{"formula": "PtRhSi", "sg": "F4̄3m, #216", "case": "Ir_Pt defect, 1 out of 8", "xc": "DFT (r2SCAN)", "density of electronic states g(E) within roughly 0.4 eV on either side of the Fermi level [states/eV per atom]": 0.351}
{"formula": "Co₂IrTi₃ (101̄0)", "sg": "P3̄m1, #164", "case": "slab thickness = 11.0 Å", "xc": "vdW-DF-cx", "remark": "doubtful", "workfunction [eV]": 3.60}
{"formula": "MoSe₃TeW", "sg": "P3̄m1, #164", "case": "Sb_Te defect, 1 out of 8", "xc": "PET-OMat-S+D3(BJ) (machine-learned potential)", "substitutional energy [eV]": 0.65}
{"formula": "Ge₅Sn₂", "sg": "Cm, #8", "xc": "r2SCAN+SOC", "density of electronic states g(E) within roughly 0.4 eV on either side of the Fermi level [states/eV per atom]": 0.060}
{"formula": "CuSr₂Zn₇", "sg": "C222, #21", "xc": "DFT (r2SCAN)", "unit-cell edge length a [Å]": 6.183, "cell parameter along the b axis [Å]": 6.212, "unit-cell edge length c [Å]": 10.28}
{"formula": "PdRh₅ (110)", "sg": "P4/mmm, #123", "case": "slab thickness = 5.7 Å", "xc": "DFT (r2SCAN)", "specific surface energy [J/m2]": 2.41}
{"formula": "RhNbO4", "sg": "I41md", "case": "(110) surface, 11.9 Å film", "xc": "DFT (PBEsol)", "E_vac − E_CBM [eV]": 5.96}
{"formula": "C₄Hf₂SiZr", "sg": "P3m1, #156", "case": "B_Si defect, 1 out of 4", "xc": "PET-OMat-S+D3(BJ) (machine-learned potential)", "substitutional energy [eV]": 1.72}
{"formula": "Ca₂LaRh", "sg": "Cmcm, #63", "case": "Ru_Rh defect, 1 out of 6", "xc": "hybrid DFT (HSE06)", "density of electronic states g(E) within roughly 0.4 eV on either side of the Fermi level [states/eV per atom]": 0.592}
{"formula": "Ba₂SnZn (110)", "sg": "Fm3̄m, #225", "case": "slab thickness = 11.6 Å", "xc": "DFT (PBEsol)", "average nearest-neighbor distance ⟨dNN⟩ [Å]": 3.423, "film thickness (nucleus to nucleus) [Å]": 9.001, "shortest interatomic contact [Å]": 3.381}
{"formula": "GaPb₇S₄Te₄", "sg": "P1, #1", "case": "distant pair", "xc": "DFT (r2SCAN)", "remark": "doubtful: it includes the strain energy of another functional's geometry", "defect pairing energy (negative when pairing is favourable) [eV]": -0.318}
{"formula": "TiNb7", "sg": "I4/mmm", "case": "(100) surface, 4.6 Å film", "xc": "DFT (r2SCAN)", "remark": "doubtful", "density of electronic states g(E) within roughly 0.2 eV on either side of the Fermi level [states/eV per atom]": 1.254}
{"formula": "GeLaPt₂ (001)", "sg": "Cmcm, #63", "case": "slab thickness = 12.5 Å", "xc": "SCAN+rVV10", "density of electronic states g(E) within roughly 0.2 eV on either side of the Fermi level [states/eV per atom]": 0.432}
{"formula": "AgPd₈Zn₂ (001)", "sg": "Immm, #71", "case": "slab thickness = 11.9 Å", "xc": "r2SCAN+SOC", "workfunction [eV]": 4.94}
{"formula": "AlBN₂ (010)", "sg": "Pc, #7", "case": "slab thickness = 5.6 Å", "xc": "r2SCAN+rVV10", "calculated E_gap [eV]": 3.10}
{"formula": "MgZn3O4", "sg": "C2/m", "case": "Ni substituting for Zn (site 2 of 2), 16.7% Ni", "xc": "DFT (LDA)", "remark": "doubtful", "calculated largest energy gap near the Fermi level [eV]": 0.343, "observed": "MgZn3O4 (alloy, P63mc): band gap 3.83 eV (film, optical absorption)"}